PtCo2IrSi4 (space group Pmmm, no. 47), on the lattice of IrCo2NiSi4; DFT-PBEsol; calculated energy band gap 0.00 eV
AlAg2NaH6 (space group Fm-3m, no. 225); DFT-PBEsol; calculated E_g^dir 0.774 eV
IrMnMoGe (space group F-43m, no. 216), -1% uniaxial strain along [001]; SevenNet-l3i5 (machine-learned potential); average volume per atom 14.1 Å³/atom
Fe5Pt4Co (space group P4/mmm); PET-OMat-S (machine-learned potential); average volume per atom 13.5 Å³/atom
L12 AlPt3; DFT (LDA); average volume per atom 14.3 Å³/atom
SnMn2ZnO6 (space group R3, no. 146), spins alternating (0001) planes; LC-ωPBE; magnetic moment per atom 0.20 Bohr magnetons per atom
La4Ba3O9 (space group R3, no. 146); DFT-PBEsol; lattice parameter a 6.302 Å; lattice constant c 26.83 Å; crystallographic density D_x 6.000 g/cm3; mean nearest-neighbour (NN) spacing 2.388 Å
Ag3POS3 (space group Cm, no. 8); DFT-PBEsol; electron band mass 0.26 mₑ
PtCoBr6 (space group C2/m, no. 12), spins alternating (010) planes; B1WC; maximum local spin moment 2.553 Bohr magnetons
GaCu4Mg3 (space group I4/mmm, no. 139); DFT-PBEsol; frequency of the lowest Γ-point optical mode (negative values denote imaginary frequencies) 42.60 cm^-1
ThSeF2 (space group Pmmn, no. 59); DD-r²SCANH; calculated E_g^dir 3.872 eV
In2CoIr (space group P4/mmm, no. 123); rSCAN; mean density of states in a window of roughly ±0.2 eV centred on E_F 0.346 states/eV per atom; average Fermi velocity 5.423 10⁵ m/s; spin polarization near the Fermi level -15.26 %; maximum local spin moment 1.162 Bohr magnetons
Ni2LuMgP2 (space group P-3m1, no. 164); HSE12s; average volume per atom 15.0 Å³/atom
TiRuAl2 (space group F-43m), +2.25% biaxial strain in the (111) plane; vdW-DF-C09 (remark: doubtful: the gap is so narrow that the bands may be inverted); electron band mass 0.37 mₑ
Pt5Cr (space group Pm, no. 6), +1.2% uniaxial strain along [010]; PET-OMat-S (machine-learned potential); strain energy E_s 1.426 meV per atom; axial stress under uniaxial loading (tensile positive) 2.509 GPa
CoPS (space group P21/c); DFT-r2SCAN; reciprocal of the direction-averaged inverse hole effective mass 0.335 mₑ; median energy of optical excitations 3.360 eV; relative energy vs. the Pca21 polymorph -2.72 meV per atom
Eu2H3Cl (space group P-3m1, no. 164), +2.4% biaxial strain in the (0001) plane; DFT (LDA); maximum local spin moment 6.807 Bohr magnetons
CuO2 (space group R-3m, no. 166); rev-vdW-DF2; mean density of states in a window of roughly ±0.2 eV centred on E_F 0.928 states/eV per atom; average Fermi velocity 2.196 10⁵ m/s; relative energy vs. the Cmcm polymorph 8.09 meV per atom
Al3Sc2BN6 (space group R3, no. 146), +3% biaxial strain in the (0001) plane, other dimensions held; SOGGA; electron band mass 1.43 mₑ
Ni2CeMgP2 (space group P-3m1, no. 164); HSE12s; calculated energy band gap 0.00 eV
CuCo2NbTi (space group P42/mnm, no. 136); r²SCAN+rVV10 (remark: doubtful: it includes the strain energy of another functional's geometry); formation energy per atom -0.05 eV/atom
PbV12As3 (space group Fm-3, no. 202); vdW-DF3-opt2; formation energy per atom -0.27 eV/atom
ordered Mg0.5Cd0.5S (space group P3m1, no. 156), +1% biaxial strain in the (10-10) plane; DFT-HSE06; calculated energy band gap 2.93 eV
C2F6Hg2O6S2 (space group P-1, no. 2), at 1.5 GPa; r²SCAN+D3(BJ); average volume per atom 13.3 Å³/atom; vs observed: C2F6Hg2O6S2 (P-1) at ambient pressure: volume 15.53 Å³/atom (diffraction)
TaVCTe2 (space group P3m1, no. 156); rVV10; mean density of states in a window of roughly ±0.2 eV centred on E_F 0.453 states/eV per atom
WIn6O12 (space group R-3, no. 148); DFT-HSE06; calculated E_g^dir 3.702 eV
K2UO4 (space group I4/mmm), +1% biaxial strain in the (100) plane; DFT-PBEsol; average volume per atom 17.8 Å³/atom; vs observed: unstrained K2UO4 (I4/mmm): volume 17.62 Å³/atom (diffraction)
AlCdPt6 (space group P4/mmm, no. 123); HSEsol; calculated energy band gap 0.00 eV
Ti2CoSe4 (space group C2/m, no. 12); DFT-PBEsol; average volume per atom 17.2 Å³/atom
Fe2MnTi3 (space group P4/mmm, no. 123); PBEsol+SOC; calculated energy band gap 0.00 eV
RhNb (space group Cmmm, no. 65); DFT-HSE06; calculated energy band gap 0.00 eV; vs observed: RhNb (phase not stated): band gap 0 eV (a metal, no gap)
high quartz (SiO2); non-SCC DFTB (tight binding); relative energy vs. the P1 polymorph -23.20 meV per atom